Q: What does PBE give for C15 Pd2Ca?
A: The density is 7.25 g/cm³, the energy above competing phases is -105 meV/atom, the cohesive energy is 3.81 eV/atom and the states at Fermi level is 0.66 per eV per atom.

Task: estimate the r2SCAN result for ZrPtP (P63/mmc).
Answer: volume 17.1 Å³ per atom

Q: What does PBE give for ZnBiO2I (P4mm)?
A: The density is 6.76 g/cm³, the energy above competing phases is 56 meV/atom and the cohesive energy is 3.33 eV/atom.

Q: What does HSE06+D3 give for Cu2ZrF6 (P-31m)?
A: The theoretical band gap is 3.12 eV.

Q: What does PBE give for RhNb9 (P4/m)?
A: The volume is 17.7 Å³ per atom.

Task: estimate the r2SCAN result for CoLiGe (P6_3/mmc).
Answer: net magnetic moment 0.00 μB per atom

Q: What does r²SCAN+rVV10 give for CuTlF3 (I4/mcm)?
A: The formation energy is -1.94 eV per atom.

Q: What does r2SCAN give for FeYSi (P4/nmm) (without spin polarization)?
A: The bulk modulus is 101 GPa.

Q: What does r²SCAN+rVV10 give for Rb2Te3 (Pnma)?
A: The volume is 40.0 Å³ per atom.
Experiment gives it a volume of 40.83 Å³/atom (diffraction).

Q: What does r²SCAN+rVV10 give for BiI3 (P-31m)?
A: The net magnetic moment is 0.00 μB per atom.

Q: What does r2SCAN give for PdLaSb2 (P4/nmm)?
A: The shear modulus is 28 GPa and the Young's modulus is 75 GPa.

Q: What does r²SCAN linear response, Monte Carlo give for infinite-layer NiLaO2?
A: The Néel temperature by linear response is 243 K.

Q: What does r2SCAN give for SnCdLa (P6_3/mmc)?
A: The net magnetic moment is 0.00 μB per atom.

Q: What does PBE give for cubic PbVO3 (Pm-3m)?
A: The bulk modulus is 179 GPa.

Q: What does r²SCAN+U give for K2Mn3F12 (R3m) (remark: the magnetic order is undecided)?
A: The net magnetic moment is 0.29 μB per atom.

Q: What does PBEsol+DMFT at 600 K with a fixed double counting, paramagnetic give for CoVAsTe (P3m1) (double counting: fixed, kelvin: 600)?
A: The paramagnet's gap by DMFT is 0.0 eV, the paramagnet's largest lasting local moment along one axis by DMFT is 1.8 μB and the largest instantaneous local moment along one axis by DMFT is 2.52 μB.

Task: estimate the r2SCAN result for NiCoMnAs (P4/nmm).
Answer: formation energy -0.18 eV per atom

Task: estimate the r2SCAN result for Cs2Ba(O2)2 (I-42d).
Answer: volume 23.1 Å³ per atom

Task: estimate the r2SCAN result for VNdO4 (I4_1/amd) (remark: 4f levels left out).
Answer: theoretical least direct gap 3.38 eV
As measured, VNdO4 (I41/amd) has a band gap of 3.72 eV (zircon, single crystal, optical absorption).

Task: estimate the r²SCAN+rVV10 result for GaZn2CuSe4 (Pmn2_1).
Answer: volume 22.0 Å³ per atom

Q: What does r²SCAN+U give for CrBa2F6 (Cmce)?
A: The volume is 15.7 Å³ per atom.

Q: What does PBE give for Ca3CrN4 (Pmn21)?
A: The volume is 15.7 Å³ per atom.

Q: What does r²SCAN+rVV10 give for CaLa2Si2 (P4/mbm)?
A: The volume is 27.4 Å³ per atom.

Q: What does r²SCAN+U give for MnRb2ClF4 (P4/mmm)?
A: The formation energy is -2.65 eV per atom.